Benchmark for Br (Cmce)

Volume
- calculated, r²SCAN+rVV10: 30.49 Å³/atom
- calculated, r²SCAN+D3: 31.3 Å³/atom
- calculated, vdW-DF-cx: 29.28 Å³/atom
- calculated, LDA: 27.41 Å³/atom
- calculated, rVV10: 30.81 Å³/atom
- calculated, PET-MAD-S 1.6+D3(BJ) (machine-learned potential): 31.26 Å³/atom
- calculated, r²SCAN+D3(BJ): 31.23 Å³/atom
- calculated, PET-OMAD-S+D3(BJ) (machine-learned potential): 27.59 Å³/atom
- calculated, PBEsol+D3(BJ): 27.8 Å³/atom
- calculated, rev-vdW-DF2: 30.76 Å³/atom
- calculated, HSE06+D3: 35.82 Å³/atom
- experiment: 32.99 Å³/atom (170 K, diffraction)
- experiment: 32.57 Å³/atom (123 K, diffraction)
- experiment: 33.99 Å³/atom (250 K, diffraction)

Cohesive energy
- calculated, diffusion Monte Carlo on cohesion (with LDA's fixed nodes): 1.35 eV/atom
- calculated, r²SCAN+rVV10: 1.48 eV/atom
- experiment: 1.22 eV per atom (solid, 0 K)
- experiment: 1.222 eV per atom (solid)
- experiment: 1.21 eV per atom (solid, heat of atomization at melting point)

Density
- calculated, r²SCAN+D3(BJ): 4.248 g/cm³
- calculated, r²SCAN+rVV10: 4.35 g/cm³
- calculated, rev-vdW-DF2: 4.399 g/cm³
- calculated, r²SCAN+D3: 4.24 g/cm³
- calculated, rVV10: 4.306 g/cm³
- calculated, HSE06+D3: 3.732 g/cm³
- experiment: 4.05 g/cm³ (orthorhombic, 123 K)
- experiment: 4.2 g/cm³ (orthorhombic, 0 K)